At the DFT (LDA) level, VCl2I2 (Cmmm, no. 65) shows a net magnetic moment μ of 0.20 μB per atom.

According to DFT-HSE06, Na2SeO4 (Fddd, no. 70) (+0.8% [001] uniaxial strain) has a calculated Eg^dir of 5.314 eV.

At the PET-MAD-S 1.6 (machine-learned potential) level, VTaO5 (I4mm, no. 107) shows an average volume per atom of 16.9 Å³ per atom. As measured, VTaO5 (Pnma) has a volume of 16.19 Å³/atom (diffraction).

At the DFT-PBEsol level, BiAs (R3m, no. 160) shows a formation enthalpy of -0.02 eV atom⁻¹.

According to DFT-PBE, AlSc2N3 (C2/m) (C2/m order with 44% unlike pairs) has a formation enthalpy of -1.60 eV atom⁻¹.

At the DFT-PBEsol level, B2 ZnNi (-2.4% [001] uniaxial strain) (remark: doubtful) shows an elastic strain energy of -0.050 meV atom⁻¹.

At the PET-OMAD-S (machine-learned potential) level, Pt4YLaSi4 (Cmmm, no. 65) (-0.5% [100] uniaxial strain) shows an average volume per atom of 17.9 Å³ per atom.

According to GFN1-xTB (tight binding), CuAu-I AlGaAs2 (biaxial ε∥ = -0.5%, (001) plane) has an elastic strain energy of 0.300 meV atom⁻¹ and a mean biaxial stress (tension positive) of -0.426 GPa.

According to HSE06@PBE, NaMgF3 (Pm-3m) has a calculated electronic band gap of 8.12 eV.

According to optB88-vdW, Ga7InSe8 (P3m1, no. 156) has an electron effective mass m* of 0.09 m_0.

According to PBE+D3(BJ), W3MoSe4Te4 (Pmm2) (+3% biaxial strain in the (010) plane) has a lattice parameter a of 3.496 Å, a cell parameter along the b axis of 13.21 Å, a unit cell dimension c of 6.040 Å, a crystal density of 8.772 g/cm³, a mean nearest-neighbor separation of 2.612 Å and a smallest first-neighbour distance of molybdenum of 2.567 Å.

According to DFT-PBE, PbTi2SrO6 (P4/mmm, no. 123) (pressure: 2 GPa) has an average volume per atom of 12.2 Å³ per atom.

At the DFT-PBEsol level, GeSiO4 (Cmmm) (-1.2% uniaxial strain along [100]) shows a calculated electronic band gap of 3.11 eV.

At the PET-MAD-S 1.6 (machine-learned potential) level, LaPt2GePb (Pmm2, no. 25) (remark: without LO-TO splitting) shows a highest phonon wavenumber at q = 0 (without LO–TO splitting) of 222 1/cm.

At the DFT-r2SCAN level, W2TaN3 (Cm, no. 8) shows an average volume per atom of 10.4 Å³ per atom.

According to DFT-PBE, C15 Ir2Sc has an electronic density of states near the Fermi level (within about 0.2 eV) of 0.673 states/eV per atom.